First-principles data

Q: What does DFT-r2SCAN give for Sr2AgGa2 in C2/m?
A: The mean Bader basin volume V_Bader of Sr is 21.7 Å^3, the mean Bader basin volume V_Bader of Ag is 29.0 Å^3 and the mean Bader basin volume V_Bader of Ga is 32.5 Å^3.

Q: What does DFT-r2SCAN give for NbWFe4 in P-3m1?
A: The plasma frequency ω_p is 2.63 eV, the rms band velocity at the Fermi level is 2.10 ×10⁵ m/s, the resistivity–mean free path product (ρλ) is 16.5 ×10⁻¹⁶ Ω m², the ω_p,min is 2.26 eV, the largest principal plasma frequency is 2.80 eV and the ρλ product along the best axis is 14.8 ×10⁻¹⁶ Ω m².

Task: estimate the r²SCAN+rVV10 result for InBiS₂ in P2₁/m.
Answer: real part ε_1 of the complex permittivity for 633 nm light 14 and imaginary dielectric function ε_2(633 nm) 4.5

Q: What does DFT-r2SCAN give for EuGa₂Se₄O₁₂ in P2/m?
A: The N_v at 300 K is 1.3e+21 cm⁻³ and the splitting between the top valence band and the next same-spin band is 0.00 eV.

Task: estimate the DFT-r2SCAN result for KB₆ in Pm3̄m.
Answer: bulk elastic modulus 139 GPa

Q: What does r²SCAN+rVV10 give for VTa₂Se₂S₄ in Cm?
A: The mean Bader basin volume V_Bader of Ta is 12.7 Å^3, the mean Bader basin volume V_Bader of V is 9.9 Å^3, the mean Bader basin volume V_Bader of Se is 25.9 Å^3 and the mean Bader basin volume V_Bader of S is 23.7 Å^3.

Task: estimate the r²SCAN+rVV10 result for N₂H₈PtBr₆ in Fm3̄m.
Answer: theoretical lowest direct bandgap 1.21 eV and bandgap calculated with spin–orbit coupling (SOC) 1.14 eV

Task: estimate the DFT-r2SCAN result for Ti₂ZrGe in Cmcm.
Answer: formation energy per atom -0.62 eV/atom

Q: What does r²SCAN shifted to the HSE06 gap give for Sr₂PO₄Cl in Pbcm?
A: The real part of the refractive index for E ∥ a at 589 nm is 1.68, the refractive index along the b axis at 589 nm is 1.67 and the index of refraction for c-polarized light (589 nm) is 1.68.

Q: What does r²SCAN+U give for LaNiO3 in R-3c?
A: The formation energy per atom is -2.48 eV/atom.

Q: What does DFT-r2SCAN give for AlAu₂Mg in P4/mmm?
A: The plasma frequency ω_p is 8.30 eV, the rms band velocity at the Fermi level is 13.2 ×10⁵ m/s, the resistivity–mean free path product (ρλ) is 9.67 ×10⁻¹⁶ Ω m², the ω_p,min is 8.18 eV, the largest principal plasma frequency is 8.53 eV and the ρλ product along the best axis is 9.43 ×10⁻¹⁶ Ω m².

Task: estimate the r²SCAN+U shifted to the HSE06 gap result for TiNiFrOF₅ in Imma.
Answer: n_∞ 1.71, electronic dielectric constant 2.92, refractive index at a wavelength of 589 nm 1.74, birefringence Δn at long wavelengths 0.241, birefringence Δn at 589 nm 0.287 and Abbe number (ν_d) 27

Q: What does DFT-r2SCAN give for Y2Ni3Ga in P63/mmc?
A: The volume-normalized absorption cross section of a small nanosphere in water (400–700 nm) is 15 μm²/μm³ and the volume-normalized absorption cross section of a small nanosphere in water (700–1350 nm) is 4.6 μm²/μm³.

Task: estimate the DFT-r2SCAN result for Bi₂CmTiNbO₉ in P2₁.
Answer: EFG tensor eigenvalue V_zz for Ti -2.82 ×10²¹ V/m², asymmetry parameter of the electric field gradient at Ti 0.93, absolute value of eQV_zz/h at the titanium nucleus 16.9 MHz, highest nuclear quadrupole resonance frequency of titanium 3.28 MHz, EFG tensor eigenvalue V_zz for Nb 4.17 ×10²¹ V/m² and asymmetry parameter of the electric field gradient at Nb 0.76

Task: estimate the DFT-r2SCAN result for Ta₃NaN₅ in Cmcm.
Answer: reflection dip wavelength λ_dip 600 nm and reflectance at the local minimum of the reflection spectrum 19 %

Task: estimate the DFT-r2SCAN result for InRh₂La₂ in Immm.
Answer: Fermi-level DOS projected onto La 5d orbitals (per eV per La atom) 0.66, Fermi-level DOS projected onto La 4f orbitals (per eV per La atom) 0.078, Fermi-level DOS projected onto Rh 4d orbitals (per eV per Rh atom) 0.46, Fermi-level DOS projected onto In 5s orbitals (per eV per In atom) 0.048 and Fermi-level DOS projected onto In 5p orbitals (per eV per In atom) 0.67

Q: What does DFT-HSE06 give for Tl₄SeS₂ in Cmcm?
A: The bandgap calculated with spin–orbit coupling (SOC) is 0.08 eV.

Task: estimate the r²SCAN+rVV10 result for Pa₃BiS₈ in R3̄m.
Answer: formation energy per atom -1.46 eV/atom

Q: What does DFT-r2SCAN give for Bi₂AgPd₈ in Immm?
A: The unscreened Drude plasma frequency ħω_p is 4.48 eV, the minimum unscreened plasma energy over polarizations is 4.12 eV, the negative of the ratio of the real to the imaginary part of the permittivity at 633 nm is 0.53, the solar-weighted absorptance of an optically thick sample is 35 %, the daylight transmission at 10 nm thickness is 24 % and the bandwidth of hyperbolic dispersion is 0.00 eV.

Task: estimate the r²SCAN shifted to the HSE06 gap result for WSrO₄ in P2₁/c.
Answer: n_∞ 1.86, electronic dielectric constant 3.46, refractive index at a wavelength of 589 nm 1.89, birefringence Δn at long wavelengths 0.061, birefringence Δn at 589 nm 0.065 and Abbe number (ν_d) 42
In the lab, WSrO4 (scheelite, I41/a) shows a refractive index of 1.8678 (single crystal, at 808 nm, along c, minimum deviation prism).

Q: What does DFT-r2SCAN give for K₂LiS₃C₃N₃ in Pna2₁?
A: The mean Bader basin volume V_Bader of K is 21.6 Å^3, the mean Bader basin volume V_Bader of Li is 3.5 Å^3, the mean Bader basin volume V_Bader of C is 11.5 Å^3, the mean Bader basin volume V_Bader of N is 21.7 Å^3 and the mean Bader basin volume V_Bader of S is 32.6 Å^3.

Q: What does r²SCAN+rVV10 give for U₂AgLi₃Te₆ in C2/m?
A: The formation energy per atom is -0.91 eV/atom.

Task: estimate the DFT-r2SCAN result for EuZn2Ge2 in I4/mmm.
Answer: magnetization M 1.40 μB/atom
Experiment gives it a saturation moment per atom of 1.32 μB (powder, in a saturating field, 2 K, magnetization at 5.5 T).

Q: What does r²SCAN+rVV10 shifted to the HSE06 gap give for KAgPuBr5 in C2/c?
A: The refractive index at 29° from [001] at a wavelength of 589 nm is 1.80, the index of refraction at 49° to the a-axis for a wavelength of 589 nm is 1.81 and the refractive index along the b axis at 589 nm is 1.82.

Task: estimate the r²SCAN+rVV10 result for PuK₂SbTe₄ in P2/m.
Answer: distance between the nearest antimony and tellurium atoms 3.10 Å, distance between the nearest plutonium and tellurium atoms 3.14 Å and distance between the nearest potassium and tellurium atoms 3.48 Å

Q: What does DFT-r2SCAN give for Zn₁₆PtY₂ in R3m?
A: The interband part of Im ε(ω) at a photon energy of 0.5 eV is 140, the interband part of Im ε(ω) at a photon energy of 0.75 eV is 69, the interband part of Im ε(ω) at a photon energy of 1 eV is 45, the interband part of Im ε(ω) at a photon energy of 1.25 eV is 32, the interband part of Im ε(ω) at a photon energy of 1.5 eV is 26 and the interband part of Im ε(ω) at a photon energy of 2 eV is 18.

Q: What does DFT-r2SCAN give for Ag₄Ca₃Sr₂ in P2₁/c?
A: The formation energy per atom is -0.28 eV/atom.

Q: What does DFT-r2SCAN give for IrBaO₂ in Cmcm?
A: The Fermi-level DOS projected onto Ba 5d orbitals (per eV per Ba atom) is 0.030, the Fermi-level DOS projected onto Ir 5d orbitals (per eV per Ir atom) is 0.56 and the Fermi-level DOS projected onto O 2p orbitals (per eV per O atom) is 0.15.

Q: What does DFT-r2SCAN give for the 237Np Mössbauer spectrum of NpFr₂O₃ in Cmc2₁?
A: The Np isomer shift relative to NpAl₂ is -19 mm/s.

Task: estimate the r²SCAN+rVV10 result for CsNaPaBr6 in P-31c.
Answer: EFG tensor eigenvalue V_zz for Cs -2.98 ×10²¹ V/m², asymmetry parameter of the electric field gradient at Cs 0.00, absolute value of eQV_zz/h at the cesium nucleus 0.247 MHz, highest nuclear quadrupole resonance frequency of cesium 0.053 MHz, EFG tensor eigenvalue V_zz for Na 0.038 ×10²¹ V/m² and asymmetry parameter of the electric field gradient at Na 0.00

Task: estimate the DFT-r2SCAN result for Cr₄Sc₂Si₃C₃ in C2/c.
Answer: elastic stiffness constant C11 294 GPa, elastic stiffness constant C12 52.7 GPa, elastic stiffness constant C13 55.7 GPa, elastic stiffness constant C22 303 GPa, elastic stiffness constant C23 58.7 GPa and elastic stiffness constant C33 344 GPa

Task: estimate the r²SCAN+rVV10 result for B2 NpTe.
Answer: density 10.8 g/cc